DFT results

Q: What does PBEsol give for Pd₆SbTe₂ (space group I4mm, No. 107) (-0.5% biaxial strain in the (001) plane)?
A: The V/N is 19 Å³/atom.

Q: What does MACE-MPA-0 (machine-learned potential) give for Au₂ZnSnS₄ (space group P4̄2c, No. 112) (remark: without LO-TO splitting)?
A: The ω_max(Γ) is 308 1/cm.

Task: estimate the PBEsol result for CePt₂Zn₃ (space group P6/mmm, No. 191) (-3% biaxial strain in the (0001) plane).
Answer: energy relative to the unstrained structure 18.04 meV atom⁻¹ and ⟨σ_∥⟩ (tension positive) -6.156 GPa

Experiment gives unstrained Ta3O8 (Pmma) a volume of 13.02 Å³/atom (diffraction).
Q: What does r2SCAN give for Ta₃O₈ (space group Pmma, No. 51) (-0.75% uniaxial strain along [010])?
A: The V/N is 13 Å³/atom.

Task: estimate the r2SCAN result for W2Ru5 (space group R-3m) (-1.2% biaxial strain in the (0001) plane).
Answer: out-of-plane strain ε_⊥ for the (0001) orientation 0.779 %

Task: estimate the PET-OMAD-S (machine-learned potential) result for Ba₂CaS₃ (space group P3̄m1, No. 164) (on the lattice of Ba2SrS3).
Answer: bulk elastic modulus 38 GPa

Q: What does r2SCAN give for Zn3Hg3Se5Te (space group C2/m)?
A: The mean Hg-site bond distance (CN = 6) is 2.862 Å.

Task: estimate the PET-OMat-S (machine-learned potential) result for Ti₃GaC (space group Pm3̄m, No. 221) (-3% biaxial strain in the (001) plane).
Answer: energy relative to the unstrained structure 29.29 meV atom⁻¹ and ⟨σ_∥⟩ (tension positive) -11.49 GPa

Task: estimate the PBEsol result for Ta₄ZnGaC₂ (space group P6̄m2, No. 187).
Answer: ΔH_f -0.5 eV atom⁻¹

Task: estimate the HISS result for BaCo₂Ge (space group P6₃/mmc, No. 194).
Answer: magnetic moment per atom 1.0 μB per atom

In the lab, unstrained ZnS (F-43m) shows an electron mass of 0.2 m_e (infrared cyclotron resonance in pulsed fields).
Q: What does PBEsol give for 6H-ZnS (+3% uniaxial strain along [11-20], other dimensions held)?
A: The electron band mass is 0.16 m_e.

Task: estimate the LDA result for MoCr₂C (space group Cmcm, No. 63).
Answer: DOS within ~0.2 eV of E_F 0.754 states/eV per atom